DFT results

crystal; symmetry; case; theory; remark; computed E_g^dir [eV]; measured
tungsten telluride (WTe2); -; two-dimensional crystal; DFT (PBEsol); -; 1.032; -
fluorite calcium difluoride; -; +4.5% shear strain between [001] and [110]; r2SCAN meta-GGA; -; 8.270; unstrained CaF2 (Fm-3m): smallest direct gap 12.1 eV (far-UV reflectance)
PbSiP2; R3m; at 1 GPa; HSE06 hybrid DFT; doubtful: the step to a band edge, which was taken from another method's bands, may not hold here; 1.631; -
PbV2O6; C2/m; -; rev-vdW-DF2; -; 2.068; PbV2O6 (Pnma): band gap 2.6 eV
CsCl-type potassium bromide; -; -; HSE06 hybrid DFT; -; 5.488; KBr (Fm-3m): band gap 7.4 eV
calcium metagermanate perovskite; Pnma; -; r2SCAN meta-GGA; -; 2.836; -
WMoS2Se2; -; two-dimensional crystal, -0.8% biaxial strain in its plane; DFT (PBE); -; 1.718; -
MgBi2TiO6; R-3; +3% biaxial strain in the (0001) plane; WC; -; 2.546; -
1T-hafnium(IV) selenide; P-3m1; -; GW (G₀W₀@PBEsol); -; 2.066; smallest direct gap 2.02 eV (1T, reflectivity)
wurtzite gallium(III) antimonide; P6_3mc; -; PBE+D3(BJ); doubtful: the gap is so narrow that the bands may be crossed or inverted; 0.045; GaSb (P63mc): band gap 0.84 eV (nanostructure, monochromated valence EELS onset)
Li3As; P63/mmc; on the lattice of Li3Sb; DFT (PBE); -; 1.011; -
SiCO4; P21; -; DFT (PBE); -; 6.705; -
Sr2ZnN2; I4/mmm; -; DFT (PBEsol); -; 0.813; -
ordered In0.5Ga0.5S; R3m; +2% biaxial strain in the (0001) plane, other dimensions held; HSE06@PBE; -; 1.246; -
CaBe2As2; P-3m1; -; HSE06@PBE; -; 2.248; -
Ge2ZrTiO6; P4mm; -; DFT-LDA; -; 2.313; -
PbGeC2; P-4m2; +2% uniaxial strain along [110]; DFT (PBEsol); -; 0.343; -
Sc3AlB2N6; Cm; -; DFT (PBEsol); -; 2.331; -
Na2TaNbO6; R-3; -; r2SCAN+rVV10; -; 2.878; -
W2MoO9; Cmmm; +1.6% uniaxial strain along [001]; DFT (PBE); -; 1.030; -
ordered Cd0.5Zn0.5O; P-4m2; on the lattice of MgZnO2; r2SCAN meta-GGA; -; 0.424; -
Ge2SbAsTe5; P3m1; +1% biaxial strain in the (0001) plane, other dimensions held; PBE0@PBE; -; 1.090; -
antimony(III) sulfide (Sb2S3); Pnma; -0.75% uniaxial strain along [010]; PBE0; -; 2.438; unstrained Sb2S3 (Pnma): smallest direct gap 1.72 eV (single crystal, direct, optical absorption)
CdSnS2; R3m; +0.75% uniaxial strain along [1-100]; r2SCAN+rVV10; -; 0.892; -